HSE run on CsRb4CuSb2 [R-3m], +2.25% shear strain between [0001] and [1-100] finished: calculated smallest direct gap = 1.630 eV, energy relative to the unstrained cell = -0.618 meV/atom, shear stress = 0.037 GPa
r²SCAN-L run on CsK2InBr4 [I4/mmm], at 1 GPa finished: volume = 37.1 Å³ per atom
GGA-PBEsol run on PuPt2 [Fd-3m] finished: formation energy = -0.93 eV per atom; vs measured: formation enthalpy = -190 kJ/mol (298 K, Knudsen effusion mass spectrometry)
GGA-PBEsol run on LaNiO₃ [Imma], -3% biaxial strain in the (001) plane finished: volume = 10.6 Å³ per atom; vs measured: unstrained LaNiO3 (R-3c): volume = 11.25 Å³/atom (diffraction)